Simulation summary

tetragonal NiPdGe [P4/nmm, #129], (001) surface plane, 12.4 Å film / GGA-PBEsol / workfunction 4.44 eV
rhombohedral AlInAsSb [R3m, #160], (112̄0) surface plane, 6.4 Å film / GGA-PBEsol / EA 4.85 eV
tetragonal WO₃ [P4/ncc, #130], Nb_W center, 1 in 8 / r²SCAN (remark: doubtful: it includes the strain energy of another functional's geometry) / energy of substitution 1.02 eV
monoclinic Zn₄SSeTe₂ [Cm, #8], neutral Zn_S center, 32-atom cell / GGA-PBE / mean outward relaxation of the nearest neighbours around the defect 0.193 angstrom / max. displacement of host atoms 0.522 angstrom
trigonal SnSSe [P3m1, #156] / PBE+D3 / computed largest spacing between adjacent energy levels near the Fermi level 0.311 eV / computed HOMO-LUMO gap 0.311 eV [measured: SnSSe (alloy, P-3m1): band gap = 1.59 eV (nanostructure, diffuse reflectance)]
monoclinic Co₂AgLiO₄ [C2/m, #12], (010) surface plane, 5.7 Å film / GGA-PBE / EA 4.22 eV
rhombohedral Cs₂O [R3̄m, #166], (112̄0) surface plane, 8.5 Å film / PBE0@PBE / ionization energy 3.53 eV
monoclinic Mo₃S₄Te₂ [Cm, #8], sheet, 2 layers / PBE+D3(BJ) (remark: doubtful) / ionization energy 3.84 eV
rhombohedral ZnMgO₂ [R3̄m, #166], neutral Liᵢ center, under -1.6% of biaxial strain in the (0001) plane ({111} on the underlying cubic axes), 28-atom cell / LDA / computed largest spacing between adjacent energy levels near the Fermi level 2.763 eV / computed HOMO-LUMO gap 0.000 eV [measured: ZnMgO2 (alloy, P63mc): band gap = 4.5 eV (film)]
trigonal Sn₄S₇Se [P3m1, #156], neutral V_S center (site 3 of 7), 36-atom cell / r2SCAN+D3(BJ) / mean outward relaxation of the nearest neighbours around the defect 0.067 angstrom / max. displacement of host atoms 0.622 angstrom
trigonal AlGaIn₂N₄ [P3m1, #156], (112̄0) surface plane, 5.1 Å film / GGA-PBE / surface energy γ 1.38 J m-2
BiSb₃Te₆, sheet / HSE (remark: doubtful: the run may have ended in a false, metastable or unconverged electronic or spin state) / ionization energy 5.24 eV
tetragonal NiAuLi₂O₄ [I4̄m2, #119], (100) surface plane, 10.8 Å film / GGA-PBE / computed bandgap energy 0.00 eV
NbNiSi [F-43m], (110) surface, 3.9 Å film / MACE-MPA-0 (machine-learned potential) / surface energy γ 1.97 J m-2
tetragonal NiCo₃Si₈ [I4/mmm, #139], neutral Ni_Co center (site 1 of 2), 24-atom cell, from the pure elements / MACE-MPA-0 (machine-learned potential) / energy of formation 0.34 eV
cubic Co₂VSi [Fm3̄m, #225], (110) surface plane, 6.0 Å film / GGA-PBE / net spin moment 0.06 μB per atom
B1 SrS, (110) surface plane, 8.6 Å film / GGA-PBE / surface energy γ 0.79 J m-2
hexagonal ZnMgSe₂ [P6₃mc, #186] / GGA-PBE / enthalpy of formation -0.97 eV per atom
NiSi, (001) film, about 11 Å thick, with Ge for the outermost Si / GGA-PBE / D(E) averaged from about 0.2 eV below to about 0.2 eV above EF 0.394 states/eV per atom
trigonal Ta₆C₂N [P312, #149] / GGA-PBE / D(E) averaged from about 0.4 eV below to about 0.4 eV above EF 0.332 states/eV per atom
diamond cubic Si [Fd-3m], (001) surface, 6.8 Å film, hydrogen-capped / GGA-PBE / EA 3.62 eV
rhombohedral Sb₂Se₂Te [R3m, #160], sheet, 2 layers / r2SCAN+D3(BJ) (remark: doubtful) / ionization energy 5.59 eV
cubic PbCdNa₂ [F4̄3m, #216] / r²SCAN / length of lattice vector a 7.358 angstrom [measured: a = 7.39 Å (diffraction)]
orthorhombic TiSi [Cmmm, #65], Nb_Ti center, 1 in 16 / r²SCAN / D(E) averaged from about 0.4 eV below to about 0.4 eV above EF 0.549 states/eV per atom